DFT results

With GGA-PBE, we obtain for AlInO3 (10-10) in P6_3/mmc, No. 194 (11.3 Å thick film) a calculated VBM–CBM gap of 1.35 eV.
With HSE06 hybrid DFT, we obtain for a 2D sheet of ordered Zr0.5Ti0.5Se0.5S2.5 in Pm, No. 6 (2 ML) (remark: doubtful: the run may have ended in a false, metastable or unconverged electronic or spin state) a calculated VBM–CBM gap of 1.01 eV.
With HSE06@PBE, we obtain for Y2Cl3 (diyttrium trichloride) in C2/m, No. 12 a calculated VBM–CBM gap of 1.27 eV. Experiment gives it an optical gap of 1.14 eV (at room temperature, from optical reflectance, on a pressed powder).
With HSE06@PBE, we obtain for Mg2PBr in R3m a calculated VBM–CBM gap of 1.20 eV.